Calculated properties

With PBEsol, we obtain for Sn2SrTe3 (P-3m1, no. 164) an atomic volume of 33.0 Å³ per atom. With PBEsol, we obtain for TiAg6Al5 (Cmmm) (+1.5% biaxial strain in the (001) plane) an atomic volume of 16.2 Å³ per atom. Calculations on Sr2SiGeH12 (R-3m) (-1.2% biaxial strain in the (0001) plane) with SOGGA yield an atomic volume of 9.4 Å³ per atom. Calculations on Y3AsOS2 (C2/m) with r2SCAN yield an atomic volume of 21.6 Å³ per atom. Calculations on YAgSe2 (C2/m) (+3% biaxial strain in the (100) plane) with PBEsol yield an atomic volume of 25.7 Å³ per atom. Experiment gives LiI (Fm-3m) a volume of 27.00 Å³/atom (diffraction). With rev-vdW-DF2, we obtain for lithium iodide (P63/mmc, no. 194) an atomic volume of 26.3 Å³ per atom. With MACE-MPA-0 (machine-learned potential), we obtain for Sr2Ni4GeP3 (Amm2) an atomic volume of 16.5 Å³ per atom. Calculations on elemental nitrogen (C2/m, no. 12) (under an applied pressure of 1 GPa) with r2SCAN+D3(BJ) yield an atomic volume of 17.0 Å³ per atom. Calculations on Bi4Pb3 (P-43m, no. 215) (under an applied pressure of 2 GPa) with SCAN yield an atomic volume of 36.6 Å³ per atom. Calculations on InGaAl3Sb5 (R3m) (R3m order with 7% unlike pairs) with PBEsol yield an atomic volume of 30.2 Å³ per atom. With r2SCAN+SOC, we obtain for TaTi5 (P-62m, no. 189) (+2.4% strain applied along the [0001] axis) an atomic volume of 17.7 Å³ per atom. Calculations on Cd2Mg2Se3Te (Cm, no. 8) with r2SCAN yield an atomic volume of 29.1 Å³ per atom. With HSE06, we obtain for AgAlGeO4 (I-4, no. 82) (I-4 ordering, 100% unlike pairs) an atomic volume of 14.5 Å³ per atom. Experimentally, TlGaTe2 (I4/mcm) has a volume of 30.48 Å³/atom (diffraction). Calculations on thallium gallium ditelluride (I4/mcm, no. 140) with r2SCAN yield an atomic volume of 31.8 Å³ per atom. Measurements on C5FeO5 (C2/c) at ambient pressure find a volume of 16.01 Å³/atom (diffraction). With PET-OMAD-S+D3(BJ) (machine-learned potential), we obtain for C5FeO5 (C2/c) (at 3 GPa) an atomic volume of 12.7 Å³ per atom. Calculations on CdS3Sn2 (Cmmm, no. 65) (Cmmm ordered phase) with MACE-MPA-0 (machine-learned potential) yield an atomic volume of 23.7 Å³ per atom. With HSE06, we obtain for BaCsFTe (P4/nmm, no. 129) an atomic volume of 34.5 Å³ per atom. With PBEsol, we obtain for Mo4TaW5 (P4/mmm, no. 123) ((001) plane strained biaxially by +3%) an atomic volume of 16.3 Å³ per atom. Calculations on As3B2Ga2Sb (P3m1, no. 156) with HSE06 yield an atomic volume of 19.2 Å³ per atom. With MACE-MPA-0 (machine-learned potential), we obtain for germanium(IV) selenide (I-42d, no. 122) ((110) plane strained biaxially by -0.5%) an atomic volume of 28.7 Å³ per atom. Calculations on CoMnNi2 (I4/mmm, no. 139) with PBEsol yield an atomic volume of 10.6 Å³ per atom. Calculations on Ni2ZnSn4 (R-3m) with PET-OMat-S (machine-learned potential) yield an atomic volume of 20.1 Å³ per atom. With vdW-DF3-opt2, we obtain for Nb2S8WZr (P3m1, no. 156) an atomic volume of 19.6 Å³ per atom. With GFN1-xTB (tight binding), we obtain for MgO4Ti2 (Cmcm, no. 63) ((001) plane strained biaxially by -3%) an atomic volume of 8.4 Å³ per atom.